DFT results

crystal & space group & case & method & remark & result & measured \\
\hline
CdSb-type ZnSb & - & - & vdW-DF3-opt2 & - & longitudinal speed of sound 3.77 km/s; transverse speed of sound 2.16 km/s; Debye temperature 244 K & longitudinal speed of sound 3.91 km/s (at room temperature, from ultrasonic elastic constants), transverse speed of sound 2.206 km/s (polycrystal, 295 K, ultrasonic pulse-echo), Debye temperature 248 K (orthorhombic ZnSb, single crystal, calorimetric, heat capacity) \\
EuF$_3$ & Pnma & - & HSE06+D3 & - & magnetic moment 1.5 μB per atom & - \\
RbCoF3 & Pm-3m & - & RPBE & the highest polar mode's & TO phonon at Γ 279 cm⁻¹ & - \\
B32 LiIn & - & - & HSE06+D3 & - & volume 18 Å³ per atom & volume 19.53 Å³/atom (diffraction) \\
scheelite-type BaWO4 & I41/a & - & revPBE+D3 & - & highest phonon at Γ with LO-TO splitting 909 cm⁻¹ & - \\
Ce$_3$Ga$_3$Ge$_2$O$_{10}$S$_3$ & P-62c & - & HSE06+D3 & - & volume 15 Å³ per atom & - \\
LiIO$_3$ & P6$_3$ & - & revPBE+D3 & - & electronic permittivity 3.94 & electronic permittivity 3.06 (along c, measured optical dielectric tensor) \\
NbPt$_3$ & P2$_1$/m & - & B3LYP & - & volume 16 Å³ per atom & volume 15.35 Å³/atom (diffraction) \\
rock-salt LiBr & Fm-3m & - & r2SCAN+rVV10 & - & cohesive energy 3.29 eV per atom & cohesive energy 622.48 kJ/mol (298 K) \\
rocksalt NaBr & Fm-3m & - & revPBE+D3 & - & isotropic shear modulus 13.9 GPa; isotropic Young's modulus 34.8 GPa; isotropic Poisson's ratio 0.248; elastic constant C11 54.2 GPa; elastic constant C12 7.4 GPa; elastic constant C13 7.4 GPa & shear modulus 11.6 GPa, Young's modulus 29.26 GPa (NaCl structure, polycrystal, 298 K, Voigt-Reuss-Hill average of single-crystal constants, from single-crystal elastic constants), Poisson's ratio 0.27 (single crystal, 300 K, isotropic average of handbook single-crystal elastic constants), C11 38.7 GPa (rock-salt, single crystal, 293 K), C12 10.13 GPa (NaCl type, single crystal, 298 K, adiabatic) \\
MgCu2-type ZrZn$_2$ & - & - & optB88-vdW & - & spin moment of Zr 0.52 μB & - \\
LiCuVO4 & Imma & - & r2SCAN+D3 & - & formation energy -2.0 eV per atom & - \\
bcc Li & - & - & HSEsol & - & lattice constant a 3.457 Å & a = 3.49 Å (bcc) \\
CoSb$_3$ & Im-3 & - & rev-vdW-DF2 & without LO-TO splitting & highest zone-center phonon 263 cm⁻¹ & highest zone-centre phonon 275 cm⁻¹ (infrared reflectivity) \\
rutile FeF2 & P42/mnm & - & HSEsol & - & calculated least direct gap 3.68 eV & - \\
rocksalt EuS & - & - & revPBE+D3 & - & TO phonon at Γ 220 cm⁻¹ & zone-centre TO phonon 178.4 cm⁻¹ (cubic, IR measurement) \\
NH6AsO4 & I-42d & - & hybrid DFT (HSE06) & - & electronic permittivity 2.34 & - \\
Rh$_2$TiSn & I4/mmm & - & hybrid DFT (HSE06) & - & formation energy -1.0 eV per atom & - \\
CeOs$_4$P$_{12}$ & Im-3 & - & r2SCANh & in its own antiferromagnetic order & magnetic moment 0.0 μB per atom & - \\
Ba2InSbSe5 & Cmc21 & - & DFT (r2SCAN) & - & formation energy -1.4 eV per atom & - \\
Be3Mn4Si3O12S & P-43n & - & rev-vdW-DF2 & - & spin moment of Mn 3.91 μB & - \\
MgNb$_2$O$_6$ & Pbcn & crystal structure from r2SCAN with D4 dispersion & DFT (r2SCAN) & - & electronic permittivity 4.57 & - \\
α-Sn & - & - & HSE06+D3 & - & TO phonon at Γ 204 cm⁻¹; LO phonon at Γ 204 cm⁻¹ & zone-centre TO phonon 197 cm⁻¹ (α-Sn, diamond structure, degenerate with LO), zone-centre LO phonon 6 THz (α, 90 K, inelastic neutron scattering) \\
BaMn2As2 & I4/mmm & - & LAK & - & lattice constant a 4.232 Å; lattice constant c 13.769 Å & a = 4.168, c = 13.468 Å (tetragonal ThCr2Si2-type, 300 K, neutron powder diffraction) \\